{"compound": "BaPbZr2O6", "space_group": "P4/mmm, No. 123", "system": "[001] axis strained uniaxially by -1.6%", "method": "HSE06@PBE", "theoretical Eg (direct) [eV]": 4.980}
{"compound": "WC-type niobium(III) nitride", "space_group": "P-6m2, No. 187", "experiment": "NbN (hexagonal epsilon, P63/mmc): bulk modulus 373 GPa (ceramic, 300 K, ultrasonic measurements)", "method": "PET-MAD-S 1.6 (machine-learned potential)", "bulk modulus B0 [GPa]": 252}